Calculated properties

According to HSE06, CoCu3 [Pm-3m] (spins parallel) has a computed band gap of 0.00 eV.

According to PET-OMat-S (machine-learned potential), Au2InSc3 [P4/mmm, #123] has a volume of 20.8 Å³ per atom.

At the LDA level, AuMnSe4 [P2/m, #10] (spins up-up-down) shows a net magnetic moment of 0.11 μB per atom.

At the HSE06 level, Ga3InP4 [P3m1, #156] (-1% biaxial strain in the (10-10) plane) shows a computed band gap of 1.66 eV.

According to PET-OMat-S (machine-learned potential), Mn5W4 [P-3m1, #164] has a lowest optical phonon at the zone centre (negative if imaginary) of 90.02 cm⁻¹.

At the HSE06 level, Pb7Se3Te4 [R-3m, #166] (+0.8% uniaxial strain along [0001]) shows a computed band gap of 0.97 eV.

At the r2SCAN level, In2Li3 [R-3m, #166] (+1% biaxial strain in the (0001) plane) shows a volume of 19.2 Å³ per atom. Experiment gives unstrained In2Li3 (R-3m) a volume of 19.18 Å³/atom (diffraction).

At the SOGGA level, C20H16Br4FeS8Se8 [P-1, #2] shows a net magnetic moment of 0.08 μB per atom.

At the PBEsol level, Sn3CuPd2 [R-3c] shows a formation energy of -0.39 eV per atom.

At the MS-B86bl level, Fe3Mo [Pm-3n, #223] (on the lattice of CrFe3) (remark: doubtful) shows a net magnetic moment of 1.41 μB per atom.

At the LDA level, Mn2MoS2Se4 [P3m1] shows a net magnetic moment of 0.23 μB per atom.

At the HISS level, 1T-CCl2Lu2 [P-3m1, #164] shows a computed smallest direct gap of 2.230 eV and a hole mass (harmonic mean over directions) of 0.946 m_e.

At the optPBE-vdW level, Ga8P4As3Sb [P3m1] (+2% uniaxial strain along [11-20]) shows an energy relative to the unstrained cell of 2.882 meV/atom and a uniaxial stress, positive in tension of 2.031 GPa.

At the HSE06 level, Pd7Tl [Fm-3m, #225] (remark: without LO-TO splitting) shows a highest zone-center phonon frequency of 206 cm⁻¹.

According to rVV10, S4SnW [R3m, #160] has a formation energy of -0.55 eV per atom.

According to EAM (force field), CoNi5PdPt [P4/mmm, #123] (+1% uniaxial strain along [110], other dimensions held) has an energy relative to the unstrained cell of 0.986 meV/atom and a uniaxial stress, positive in tension of 2.611 GPa.

According to LDA, Cl6IP [P-42_1m, #113] (at 4 GPa) has a computed band gap of 2.26 eV.

At the TM level, CrNi3Pt4 [I4/mmm, #139] (-3.6% uniaxial strain along [001]) shows a net magnetic moment of 0.55 μB per atom.

At the TPSS level, GePd3Si2Ti3 [Imm2, #44] shows an onset of strong absorption (10 per μm) of 1.486 eV, a reflectance at 589 nm of 63.23 %, a refractive index at 589 nm of 4.513, an extinction coefficient at 589 nm of 4.325, a refractive index at 193 nm of 1.056 and an extinction coefficient at 193 nm of 2.525.

At the vdW-DF-cx level, ScHf3C2Te2 [P3m1] shows a density of states within about 0.2 eV of the Fermi level of 0.312 states/eV per atom.

According to rVV10, H12N3OPSi6 [R3m, #160] (remark: without LO-TO splitting) has a highest zone-center phonon frequency of 2217 cm⁻¹.

According to r2SCAN, CoGeV [Pnma, #62] (-2.4% biaxial strain in the (001) plane, other dimensions held) has a mean in-plane stress, positive in tension of -12.49 GPa.

According to HSE06, Mg2Pd3Pt9Sc2 [Fmm2, #42] (remark: doubtful: it includes the strain energy of another functional's geometry) has an energy relative to the I4/mmm order of -1.040 meV/atom.

At the SG4 level, Nb2Sb4Si4TaW [I4mm, #107] shows a formation energy of -0.42 eV per atom.